Calculated properties

compound & symmetry & experimental value & theory & computed min. direct gap [eV] \\
\hline
BeO & F-43m & BeO (wurtzite, P63mc): band gap 10.6 eV & r2SCAN meta-GGA & 8.302 \\